ScSb3Se4Te2 in Cm, -1% strain applied along the [010] axis / rev-vdW-DF2 / orientationally averaged effective hole mass (harmonic average): 0.342 mₑ / E(ε) − E(0): 0.602 meV atom⁻¹ / tension-positive uniaxial stress: -0.651 GPa
epsilon-Bi2O3, -3.6% isotropic strain within the (001) plane / DFT (r2SCAN) / orientationally averaged effective hole mass (harmonic average): 0.713 mₑ / E(ε) − E(0): 16.54 meV atom⁻¹ / average in-plane stress (σxx + σyy)/2 (tensile > 0): -3.955 GPa
AgLiTl2Br2Cl2 in Pmm2 / DFT (r2SCAN) / orientationally averaged effective hole mass (harmonic average): 0.752 mₑ / 50th-percentile optical transition energy: 6.692 eV
TaKO3 in Pm-3m / SCAN+rVV10 (remark: doubtful) / orientationally averaged effective hole mass (harmonic average): 1.458 mₑ
Ta2LuYN4O2 in Fmm2, at the lattice parameters of LaLuTa2N4O2 / DFT-PBEsol / orientationally averaged effective hole mass (harmonic average): 0.320 mₑ / 50th-percentile optical transition energy: 4.332 eV
MgAs2O6 in P-31m / DFT (r2SCAN) (remark: doubtful) / orientationally averaged effective hole mass (harmonic average): 3.059 mₑ
MnMgTeO6 in P312, at 6 gigapascals / DFT (LDA) (remark: not the ground state) / orientationally averaged effective hole mass (harmonic average): 2.777 mₑ / maximum spin magnetic moment on a single atom: 2.549 μB
NaLiCa2Br6 in R3 / DFT-PBEsol / orientationally averaged effective hole mass (harmonic average): 0.988 mₑ
AuAgRb2H6 in I4/mmm / WC / orientationally averaged effective hole mass (harmonic average): 0.314 mₑ / Hill shear modulus: 11.80 GPa / aggregate Young's modulus Y (VRH): 28.43 GPa / elastic stiffness constant C11: 31.62 GPa / elastic stiffness constant C12: 4.14 GPa
CuPt-ordered Ga2PAs in R3m / DFT-PBEsol / orientationally averaged effective hole mass (harmonic average): 0.140 mₑ
Lu2Si2O7 in Fd-3m / DFT-PBEsol / orientationally averaged effective hole mass (harmonic average): 1.317 mₑ / Hill shear modulus: 146.3 GPa / aggregate Young's modulus Y (VRH): 364.9 GPa / elastic stiffness constant C11: 452.0 GPa / elastic stiffness constant C12: 134.8 GPa; vs experimental value: Lu2Si2O7 (C2/m): Young's modulus 178 GPa
Ta2Lu3Y3O14 in C2, +1.2% [010]/[001] shear strain / DFT (r2SCAN) / orientationally averaged effective hole mass (harmonic average): 1.775 mₑ / E(ε) − E(0): 0.588 meV atom⁻¹ / shearing stress (τ): 1.213 GPa
Sr10N4SeS3 in P1, (010) in-plane biaxial strain of -3%, no out-of-plane cell relaxation / AM05 / orientationally averaged effective hole mass (harmonic average): 1.901 mₑ
rock-salt AlN / DFT (LDA) / orientationally averaged effective hole mass (harmonic average): 0.610 mₑ
Au2GeSe3 in Cmc21 / mTASK / orientationally averaged effective hole mass (harmonic average): 0.790 mₑ
tetragonal VLaO4 in I41/amd, -2% strain applied along the [100] axis / TPSS (remark: doubtful) / orientationally averaged effective hole mass (harmonic average): 1.486 mₑ
SnCdLi2S4 in I-42m / DFT-PBEsol / orientationally averaged effective hole mass (harmonic average): 0.570 mₑ / Hill shear modulus: 15.87 GPa / aggregate Young's modulus Y (VRH): 42.14 GPa / elastic stiffness constant C11: 58.33 GPa / elastic stiffness constant C12: 41.63 GPa
GaSc2YN4 in Pmmm / DFT (r2SCAN) / orientationally averaged effective hole mass (harmonic average): 0.405 mₑ
SnS2 in R-3m, at 2 gigapascals / TASK / orientationally averaged effective hole mass (harmonic average): 0.620 mₑ
C6HBr2N3O6 in C2, at 1.5 gigapascals / TASK (remark: doubtful) / orientationally averaged effective hole mass (harmonic average): 2.545 mₑ
Sc2Sr2O5 in P4/mmm, -2% strain applied along the [100] axis / mBJ (remark: doubtful) / orientationally averaged effective hole mass (harmonic average): 1.367 mₑ
nitronium nitrate (N2O5) in P63/mmc, at 0.5 GPa / rev-vdW-DF2 (remark: doubtful) / orientationally averaged effective hole mass (harmonic average): 3.021 mₑ
Ag2SiSeTe2 in Cmc21, -1.6% biaxial strain in the (100) plane / DFT (r2SCAN) / orientationally averaged effective hole mass (harmonic average): 0.584 mₑ / E(ε) − E(0): 2.752 meV atom⁻¹ / average in-plane stress (σxx + σyy)/2 (tensile > 0): -0.940 GPa
Ta2SrAs2O11 in Cm, at the lattice parameters of SrTa2V2O11 / DFT (r2SCAN) (remark: doubtful) / orientationally averaged effective hole mass (harmonic average): 4.502 mₑ